Calculated properties

| formula | space group | case | method | remark | result | observed |
|---|---|---|---|---|---|---|
| Al3In | I4/mmm | Sn substituting for Al (site 2 of 2), 1 in 24 | DFT-PBEsol | - | substitution energy 0.30 eV | - |
| orthorhombic Co2Si | - | neutral boron in an interstitial position (B_i), 24-atom host supercell | DFT-PBE | - | largest shift of a host atom 0.294 Å | - |
| PdNiGe2 | Pmc21 | (010) surface, 17.8 Å film | DFT (LDA) | - | work function 4.61 eV | - |
| M'-YTaO4 | P2/c | (010) surface, 10.8 Å film | DFT (LDA) | - | calculated smallest direct gap 4.113 eV | bulk YTaO4 (C2/c): optical gap 5.0 eV (single crystal, absorption edge from Tauc plots of polarized transmittance) |
| monoclinic Al5 Co1 | P2/m | - | DFT-PBEsol | - | lattice constant a 4.726 Å; lattice constant b 2.811 Å; lattice constant c 6.484 Å | - |
| Zr2PtNiSn2 | R3m | - | MACE-MPA-0 (machine-learned potential) | without LO-TO splitting | highest zone-center phonon frequency 211 cm-1 | - |
| rhombohedral Al3 In1 O6 | R3 | - | MACE-MPA-0 (machine-learned potential) | - | volume 9.7 Å³/atom | - |
| monoclinic Al3 Ga1 N4 | Cm | (010)-oriented surface, 7.9 Å thick | AM05 | - | electron affinity 3.16 eV | - |
| tetragonal Ir1 La1 Si3 | I4mm | (100)-oriented surface, 8.6 Å thick | DFT-PBEsol | - | work function 4.10 eV | - |
| CoF3 | R-3c | (10-10) surface, 5.9 Å film | PBE+U | not the ground state | net magnetic moment 1.00 μB/atom | - |
| cubic Cd1 O4 Zn3 | Pm-3m | - | DFT-PBEsol | - | formation energy -1.19 eV/atom | - |
| cubic Cd3 Te4 Zn1 | P-43m | - | DFT-PBE | - | density 5.554 g/cm³; mean distance to the nearest neighbour 2.753 Å; lattice constant a 6.487 Å; mean distance from Cd to its 4 nearest neighbours 2.849 Å; mean distance from Zn to its 4 nearest neighbours 2.695 Å | - |
| Ti2CO | R-3m | - | DFT-PBE | - | density of states within about 0.2 eV of the Fermi level 0.415 states/eV per atom; mean Fermi velocity 4.893 10⁵ m/s | - |
| thortveitite-type Cd2As2O7 | C2/m | (110)-oriented surface, 16.4 Å thick | DFT-PBEsol | - | electron affinity 5.43 eV | - |
| monoclinic Al3 As2 Ga1 Sb2 | Pm | - | DFT-r2SCAN | - | formation energy -0.38 eV/atom | - |
| orthorhombic Al1 As4 In5 P2 | Pmm2 | tin substitutional on indium (SnIn) (site 2 of 3), 1 out of 10 | vdW-DF-C09 | doubtful: it includes the strain energy of another functional's geometry | substitution energy 0.77 eV | - |
| orthorhombic Ge2 Hf1 Ti1 | Amm2 | (010)-oriented surface, 7.6 Å thick | DFT (LDA) | - | density of states within about 0.2 eV of the Fermi level 0.770 states/eV per atom | - |
| In2SeS | R3m | sheet, 1 layer | DFT (LDA) | doubtful | electron affinity 4.48 eV | - |
| monoclinic Mg1 Zn1 | C2/m | (001)-oriented surface, 4.6 Å thick | DFT-PBE | - | surface energy 0.77 J/m2 | - |
| cubic Ca1 Ge1 Pb1 | F-43m | - | DFT-PBE | - | volume 31.0 Å³/atom | - |
| Si7C | P-4m2 | neutral Si vacancy (site 3 of 4), 32-atom cell | DFT-PBE | - | density of states within about 0.4 eV of the Fermi level 0.195 states/eV per atom | - |
| cubic perovskite CsHgF3 | Pm-3m | - | DFT-PBE | - | bulk modulus 49 GPa | - |
| trigonal Hf1 N3 Zr2 | P-3m1 | neutral nitrogen vacancy (VN) (next to 6 Zr), 24-atom host supercell | DFT-PBE | - | mean outward shift of the defect site's first shell of neighbours 0.044 Å; largest shift of a host atom 0.044 Å | - |
| monoclinic Bi1 Sb3 Te6 | Pm | two-dimensional (2D) nanosheet, 2-layer-thick film | DFT (LDA) | - | ionization energy 5.00 eV | - |